DFT results

ScSeF (space group #129) was studied in r2SCAN, where its electron effective mass m* equals 0.51 m0.

Within r2SCAN, ScGaN2 (space group Pmc21) (remark: doubtful) is found to have an orientationally averaged effective hole mass (harmonic average) of 3.268 m0.

CsRbAgCuTe2 (space group P-6m2) (2 + 2 superlattice) was studied in LDA (remark: doubtful: it includes the strain energy of another functional's geometry), where its formation energy equals -0.53 eV/atom.

Within PET-OMat-S (machine-learned potential), AgInTe2 (space group Pmn21) is found to have a cell volume per atom of 35.4 Å^3/atom. As measured, AgInTe2 (I-42d) has a volume of 33.02 Å³/atom (diffraction).

BaMgBiH (space group #129) was studied in r2SCAN, where its orientationally averaged effective hole mass (harmonic average) equals 0.300 m0.

Within OFR2, Co$_2$PtNi$_3$ (space group #156) is found to have a total magnetic moment per atom of 0.97 μB/atom.

Within PBEsol, LaCoSi$_3$ (space group #107) is found to have a cell volume per atom of 16.4 Å^3/atom.

Within PBEsol+D3, Mg3ZnSe2S2 (space group Cmm2) (1 + 1 superlattice) is found to have a formation energy of -1.19 eV/atom.

VSn (space group #191) was studied in LDA, where its electronic density of states near the Fermi level (within about 0.4 eV) equals 0.809 states/eV per atom.

BaCaAu$_6$Ga$_2$ (space group #99) (superlattice with a 2 + 2 repeat) was studied in vdW-DF-cx, where its electronic density of states near the Fermi level (within about 0.4 eV) equals 0.418 states/eV per atom.

Ti4Mn3Rh (space group P4/mmm) was studied in r2SCAN-L, where its cell volume per atom equals 13.5 Å^3/atom.

Within PBEsol, MoAu$_3$ (space group #139) is found to have a formation energy of 0.31 eV/atom.

Within HSE12s, Ta$_4$MoWFe$_2$ (space group #123) (superlattice with a 1 + 1 repeat) is found to have a theoretical band gap E$_g$ of 0.00 eV.

cubic Laves phase TaCr$_2$ was studied in LDA, where its electronic density of states near the Fermi level (within about 0.4 eV) equals 1.073 states/eV per atom.

AgCuAuI$_4$ (space group #82) was studied in MACE-MPA-0 (machine-learned potential), where its single-crystal elastic constant C44 equals 6.80 GPa, its Poisson's ratio (Hill) equals 0.319, its longitudinal acoustic velocity (polycrystalline average) equals 1.762 km s⁻¹, its polycrystalline transverse sound velocity equals 0.909 km s⁻¹ and its Debye temperature derived from elastic moduli equals 91.86 K.

MoMnFeGa (space group #216) was studied in OFR2, where its electronic density of states near the Fermi level (within about 0.4 eV) equals 0.453 states/eV per atom.

Within r2SCAN, LiBS$_2$ (space group #122) is found to have a cell volume per atom of 14.7 Å^3/atom.

NaAgCd$_2$In$_2$S$_6$ (space group #6) (superlattice with a 1 + 1 repeat) was studied in HSE06, where its formation energy equals -0.74 eV/atom.

Within r2SCAN, AgCu3Au3In (space group P3m1) (2 + 2 superlattice) is found to have a formation energy of -0.02 eV/atom.

Zr$_2$Ta$_2$Pt$_4$SiGe$_3$ (space group #6) (superlattice with a 1 + 1 repeat) was studied in BEEF-vdW, where its electronic density of states near the Fermi level (within about 0.4 eV) equals 0.482 states/eV per atom.

Within r2SCAN+D3(BJ), a sheet of HfSSe (bilayer, one layer rotated by 180°, Se directly above Hf) (remark: doubtful) is found to have an ionization potential of 6.05 eV.

Within rigid-ion Morse (force field), wurtzite ZnO is found to have a single-crystal elastic constant C44 of 43.19 GPa, a Poisson's ratio (Hill) of 0.380, a longitudinal acoustic velocity (polycrystalline average) of 5.909 km s⁻¹, a polycrystalline transverse sound velocity of 2.597 km s⁻¹ and a Debye temperature derived from elastic moduli of 385.3 K. Experiment gives it a C44 of 42.3 GPa (single crystal), a Poisson's ratio of 0.357 (wurtzite, single crystal, 293 K, Hill average from single-crystal constants, ultrasonic pulse), a longitudinal speed of sound of 6.4 km/s (zincite), a transverse speed of sound of 2.86 km/s (298 K) and a Debye temperature of 416 K (wurtzite, calorimetric, low-temperature limit).

Co$_3$Pt (space group #139) was studied in LDA, where its electronic density of states near the Fermi level (within about 0.4 eV) equals 1.255 states/eV per atom, its spin polarisation in the vicinity of the Fermi level equals -37.71 %, its maximum spin magnetic moment on a single atom equals 1.638 μ_B, its magnetocrystalline anisotropy energy E$_{MCA}$ (positive favors an easy axis) equals 0.019 meV/atom, its uniaxial magnetocrystalline anisotropy constant K$_u$ (positive for easy axis) equals 0.263 MJ/m³ and its M$_{orb}$ for the most magnetic atomic species equals 0.071 μ_B. Experimentally, Co3Pt (phase not stated) has a magnetic anisotropy constant of 2 MJ/m³ (chemically ordered).

A sheet of MnSeTe (two monolayers in the same orientation, selenium above selenium) was studied in HSE06, where its theoretical band gap E$_g$ equals 0.00 eV.

Within rigid-ion Morse (force field), tetragonal BaTiO$_3$ (remark: doubtful) is found to have a cell volume per atom of 12.8 Å^3/atom. Measurements on it find a volume of 12.81 Å³/atom (298 K, diffraction).

Within vdW-DF3-opt1, Ca$_2$ZrSiO$_6$ (space group #123) (superlattice with a 1 + 1 repeat) (remark: doubtful) is found to have an electron effective mass m* of 0.51 m0.

Ta$_3$Ti$_3$Ge$_2$ (space group #155) (superlattice with a 1 + 1 repeat) was studied in PET-MAD-S 1.6 (machine-learned potential), where its Debye temperature derived from elastic moduli equals 321.5 K.

Within r2SCAN, MnNiN (space group #18) (superlattice with a 2 + 2 repeat) is found to have a total magnetic moment per atom of 0.68 μB/atom.

Within PET-OMat-S (machine-learned potential), NiRuAl$_3$ (space group #65) (superlattice with a 1 + 1 repeat) is found to have a cell volume per atom of 13.4 Å^3/atom.

Within SevenNet-0 (machine-learned potential), A15 Nb3Al (space group Pm-3n) is found to have a formation energy of -0.20 eV/atom. Experiment gives it a formation enthalpy of -77 kJ/mol, or -0.2 eV/atom (powder, 298 K, Knudsen effusion vapour pressure).

Within LDA, cubic perovskite SrNbO$_3$ (space group #221) (remark: doubtful: it includes the strain energy of another functional's geometry) is found to have a formation energy of -3.24 eV/atom.

TaNbMo$_8$ (space group #83) (superlattice with a 1 + 1 repeat) was studied in SG4, where its cell volume per atom equals 15.8 Å^3/atom.